Simulation summary

At the r²SCAN level, orthorhombic CaTiO3 (space group Pnma) (+1% biaxial strain in the (001) plane) shows a distance from Ti to its farthest first-shell neighbor of 1.973 Å and a strain along the (001) plane normal of -0.770 %.

According to GGA-PBE, YSc₂In₂N₅ (space group #71) (-0.8% biaxial strain in the (001) plane) (remark: without LO-TO splitting) has a highest-frequency Γ mode without LO–TO splitting of 576 cm-1.

According to GW (G₀W₀@PBEsol), SnGeSSe (space group #11) (-1.5% biaxial strain in the (001) plane) has a calculated smallest valence-to-conduction band gap at the same k-point of 1.105 eV.

At the RPBE level, HfTiO4 (space group I-4m2) shows a calculated electronic band gap of 2.2 eV. When HfTiO4 (orthorhombic, Pbcn) is measured, the optical gap is 3.42 eV (film, annealed, indirect allowed transition, XPS Hf:Ti 0.38:0.62, optical absorption).

At the GGA-PBEsol level, Na₂Zn₂SiSe (space group #99) shows a calculated electronic band gap of 0.2 eV.

At the GGA-PBE level, HgMnTe₂ (space group #115) (-0.75% biaxial strain in the (001) plane) shows a cell parameter a of 4.536 Å, a unit cell dimension c of 6.482 Å, a mass density of 6.360 g/cm³, an average distance from each atom to its closest neighbor of 2.749 Å, a shortest Te–neighbor distance in the first coordination shell of 2.707 Å and a distance from Te to its farthest first-shell neighbor of 2.872 Å.

According to r²SCAN, ordered AlAs₀.₅Sb₀.₅ (space group #8) (Cm order with 44% unlike pairs) (remark: doubtful: it includes the strain energy of another functional's geometry) has an enthalpy of formation of -0.4 eV per atom.

According to GGA-PBE, In2AlGaS6 (space group Cm) has an average distance from the S site to its first coordination shell of 2.465 Å.

According to PBE+D3(BJ), HfSSe (space group #156) has a calculated smallest valence-to-conduction band gap at the same k-point of 1.571 eV.

According to MACE-MPA-0 (machine-learned potential), NaSn₃ (space group #221) (+1.2% uniaxial strain along [001]) has an energy relative to the unstrained structure of 0.355 meV atom⁻¹ and a σ (uniaxial, tension positive) of 0.359 GPa.

According to MACE-MPA-0 (machine-learned potential), ordered NiSe₀.₂₅Te₀.₇₅ (space group #164) (P-3m1 order with 50% unlike pairs) has a volume per atom of 18 Å³ per atom.

At the optB88-vdW level, L12 TiZn₃ (on the lattice of TiPd3) shows a C44 of 86.12 GPa, an isotropic Poisson ratio (VRH) of 0.282, a longitudinal sound speed in the polycrystalline material of 5.191 km s⁻¹, a transverse sound velocity vt of the polycrystalline aggregate of 2.858 km s⁻¹ and a Debye temperature (elastic) of 384.0 K.

At the mBJ level, SrCaZr2O6 (space group P4/mmm) (on the lattice of SrCaTi2O6) shows a calculated electronic band gap of 4.7 eV.

According to GGA-PBE, HfSi₅N₈ (space group #82) (remark: doubtful) has a hole effective mass (harmonic mean over directions) of 1.923 m0.

According to MACE-MPA-0 (machine-learned potential), VMnAlC (space group #164) (P3m1 order with 0% unlike pairs) has a volume per atom of 11 Å³ per atom.

At the PET-OMat-S (machine-learned potential) level, ordered Si₀.₅Ge₀.₂₅Sn₀.₂₅ (space group #115) (+2.4% biaxial strain in the (001) plane) shows a lowest zone-center optical phonon frequency (negative if imaginary) of 82.05 cm-1.

At the GGA-PBEsol level, Ga₅AlSb₆ (space group #156) shows a volume per atom of 29 Å³ per atom.

According to PET-OMat-S (machine-learned potential), Zr₅C₂N₃ (space group #166) (remark: without LO-TO splitting) has a highest-frequency Γ mode without LO–TO splitting of 614 cm-1.

According to PBE+D3(BJ), HgSO₄ (space group #216) has a calculated electronic band gap of 1.6 eV. In the lab, HgSO4 (Pmn21) shows a band gap of 4.13 eV (298 K, UV-Vis-NIR transmittance).

At the DFT-LDA level, Ba3Fe2O6 (space group I4/mmm) shows a magnetic moment of 0.7 μB per atom.

At the GGA-PBE level, Ag2AuIn (space group Fm-3m) shows an enthalpy of formation of -0.1 eV per atom.

At the GGA-PBE level, chalcopyrite MgSiN₂ shows a lowest zone-center optical phonon frequency (negative if imaginary) of 288.3 cm-1.

According to MACE-MPA-0+D3(BJ) (machine-learned potential), LuBiAl₂O₆ (space group #123) (at 7.5 GPa) (remark: without LO-TO splitting) has a highest-frequency Γ mode without LO–TO splitting of 836 cm-1.

At the GGA-PBEsol level, bcc Co shows a magnetic moment of 1.7 μB per atom. Experiment gives it a saturation moment per atom of 1.41 μB (bcc).

According to SevenNet-0 (machine-learned potential), CdAl₂Se₂Te₂ (space group #5) (-1.5% biaxial strain in the (001) plane) has a volume per atom of 29 Å³ per atom.

At the PET-OMat-S (machine-learned potential) level, Sr₂MnRePb₄ (space group #119) (remark: doubtful: it relaxed to a cell whose proportions differ from the given one's by over 8%) shows an enthalpy of formation of 0.1 eV per atom.

According to GGA-PBEsol, Ga₂AlPAs₂ (space group #8) has a hole effective mass (harmonic mean over directions) of 0.176 m0.

According to PBEsol+U, CuSeO₄ (space group #63) has a calculated electronic band gap of 0.4 eV.

According to rev-vdW-DF2, MoZrSe4 (space group P-6m2) (+2% biaxial strain in the (0001) plane) has a volume per atom of 23 Å³ per atom.

At the r2SCANh level, Ba₂TiSnO₆ (space group #25) (-0.75% biaxial strain in the (001) plane) shows a calculated electronic band gap of 3.3 eV.

According to PET-OMat-S (machine-learned potential), AuNiO₂ (space group #115) (+3.6% uniaxial strain along [110], other dimensions held) has an energy relative to the unstrained structure of 4.503 meV atom⁻¹ and a σ (uniaxial, tension positive) of 3.058 GPa.

According to HSE06@PBE, K₃ClBr₂ (space group #156) (P3m1 order with 12% unlike pairs) has a calculated electronic band gap of 5.5 eV.